{"compound": "Ra6LuAc(BO3)6", "space_group": "R-3", "method": "PBE0", "calculated band-gap energy [eV]": 6.31}
{"compound": "rhombohedral F3PbRb", "space_group": "R3c", "method": "HSE06", "calculated band-gap energy [eV]": 5.15}
{"compound": "hexagonal CuRbS", "space_group": "P63/mmc", "method": "HSE06", "calculated band-gap energy [eV]": 1.52}
{"compound": "WTeSe", "space_group": "P-3m1", "method": "HSE06", "calculated band-gap energy [eV]": 1.11}
{"compound": "tetragonal AlAs4CdGaSi", "space_group": "P-421m", "method": "r²SCANh", "calculated band-gap energy [eV]": 1.81}
{"compound": "zinc-blende GaSb", "space_group": "F-43m", "experimental value": "band gap = 0.7 eV (sphalerite)", "method": "HSE06", "calculated band-gap energy [eV]": 0.77}
{"compound": "Na2CrF4", "space_group": "P21/c", "method": "r²SCAN+U", "calculated band-gap energy [eV]": 2.42}
{"compound": "orthorhombic Be3MgTe4", "space_group": "Pmn21", "method": "DD-r²SCANH with spin-orbit coupling", "calculated band-gap energy [eV]": 3.19}
{"compound": "BaPbLa2Ga2O8", "space_group": "P21", "method": "HSE06", "calculated band-gap energy [eV]": 5.02}
{"compound": "AcBiO4", "space_group": "Cmcm", "method": "HSE06", "calculated band-gap energy [eV]": 1.38}
{"compound": "tetragonal IrSi3Tc", "space_group": "P-4c2", "method": "HSE06", "calculated band-gap energy [eV]": 1.46}
{"compound": "triclinic Cd2Ga2KRb4Se8Tl", "space_group": "P1", "method": "HSE06", "calculated band-gap energy [eV]": 3.08}
{"compound": "trigonal Ga3In2NO6", "space_group": "P3m1", "method": "r2SCAN", "calculated band-gap energy [eV]": 1.13}
{"compound": "LiSiBO4", "space_group": "I-4", "method": "HSE06", "calculated band-gap energy [eV]": 8.59}
{"compound": "Mg3Al4N6", "space_group": "P-3m1", "method": "evGW0", "calculated band-gap energy [eV]": 2.41}
{"compound": "rhombohedral As2GaNaSi3", "space_group": "R3m", "method": "r2SCAN", "calculated band-gap energy [eV]": 0.00}
{"compound": "wurtzstannite CdCu2GeS4", "experimental value": "band gap = 2.05 eV (orthorhombic wurtzite-like, quoted from earlier experiment)", "method": "HSE06", "calculated band-gap energy [eV]": 1.68}
{"compound": "rhombohedral BCuS2", "space_group": "R3c", "experimental value": "BCuS2 (I-42d): band gap = 3.61 eV (powder, UV-Vis diffuse reflectance)", "method": "DD-RSH-CAM with spin-orbit coupling", "calculated band-gap energy [eV]": 2.99}
{"compound": "NbOF3", "space_group": "Cc", "method": "DD-r²SCANH with spin-orbit coupling", "calculated band-gap energy [eV]": 7.80}
{"compound": "orthorhombic PRhTe", "space_group": "Pbca", "method": "HSE06", "calculated band-gap energy [eV]": 1.08}
{"compound": "trigonal NbZr2", "space_group": "P-3m1", "method": "r2SCAN", "calculated band-gap energy [eV]": 0.00}
{"compound": "trigonal NaS3Sc2", "space_group": "P-3m1", "method": "r²SCAN+rVV10", "calculated band-gap energy [eV]": 0.00}
{"compound": "pyrochlore O7Sm2Zr2", "method": "r2SCAN", "remark": "4f levels left out", "calculated band-gap energy [eV]": 3.81}
{"compound": "Na9CoGe6O18", "space_group": "R3c", "method": "HSE06", "calculated band-gap energy [eV]": 4.61}